- FeScF6 (space group R-3), at the lattice parameters of FeAuF6: PBEsol+DMFT largest lasting moment of a d shell in the paramagnet 4.808 μB, largest instantaneous moment of a d shell 4.825 μB
- Al5P3O3 (space group Pmm2): DFT-PBEsol transverse speed of sound in a polycrystal 3.896 km/s, elastic Debye temperature 496.5 K
- BaLaCu4 (space group P6/mmm), at the lattice parameters of BaLaZn4: DFT-HSE06 calculated band gap 0.0 eV
- YIn2Ga2 (space group I4/mmm): N12 density of states within about 0.2 eV of the Fermi level 0.398 states/eV per atom
- La2Cu2SbP (space group P-6m2): DFT-r2SCAN resistivity at 300 K 118 μΩ cm
- Si2CGe (space group I-42d), -1.5% biaxial strain parallel to (001): DFT (LDA) volume 14 Å³ per atom
- Ti3Fe6In2Ga (space group Immm): DFT-PBEsol density 8.326 g/cm³, mean distance to the nearest neighbour 2.509 Å, lattice constant a 4.178 Å, lattice constant b 5.921 Å, lattice constant c 12.54 Å, mean distance from In to its 8 nearest neighbours 2.596 Å
- AgInS2 (space group P3m1): DFT-HSE06 (remark: doubtful: it includes the strain energy of another functional's geometry) formation energy -0.4 eV per atom
- MgCuAl (space group I4mm), at the lattice parameters of MgZnAl: DFT-PBEsol resistivity times mean free path, ρλ (along c) 8.631 10⁻¹⁶ Ω m²
- Li5BiF8 (space group C2/m): SOGGA11 (remark: doubtful: it includes the strain energy of another functional's geometry) formation energy -2.5 eV per atom
- MgMoO4 (space group C2/c): PET-OMat-S (machine-learned potential) volume 12 Å³ per atom [experiment: MgMoO4 (C2/m): volume = 13.23 Å³/atom (293 K, diffraction)]
- Ga2AlPAs2 (space group P3m1), -0.75% biaxial strain parallel to (0001): DFT-PBEsol calculated smallest direct gap 1.076 eV
- HfV5 (space group P-3m1): r2SCAN+SOC volume 15 Å³ per atom
- CdZn3S3Te (space group P3m1), uniaxially strained by -0.75% along [1-100]: Stillinger-Weber (force field) (remark: without LO-TO splitting) highest zone-center phonon frequency 443 cm⁻¹
- EuGe2-type BaSi2: MN12-SX calculated band gap 0.0 eV [experiment: BaSi2 (Pnma): band gap = 1.3 eV]
- MoAl3 (space group P4/mmm): DFT-HSE06 volume 16 Å³ per atom [experiment: MoAl3 (Cm): volume = 15.11 Å³/atom (diffraction)]